First-principles data

Task: estimate the GGA-PBEsol result for β-NiMn.
Answer: mean atomic volume 11.8 Å3/atom
Experiment gives NiMn (Pm-3m) a volume of 13.23 Å³/atom (diffraction).